Calculated properties

crystal & space group & system & measured & method & remark & result \\
\hline
GeSe & - & 2D sheet & - & PBEsol & doubtful & mean electron effective mass 0.12 m_e \\
Co & Fm-3m & - & Co (cubic close-packed (fcc), nanocrystalline, Fm-3m): ordered moment = 1.8 μB (film, 21.6 nm, for Co, 300 K, SQUID magnetometry) & PBE & - & density of states within about 0.2 eV of the Fermi level 1.164 states/eV per atom; mean Fermi velocity 3.775 10⁵ m/s; spin polarisation near the Fermi level -73.92 %; largest spin moment on one atom 1.755 μB \\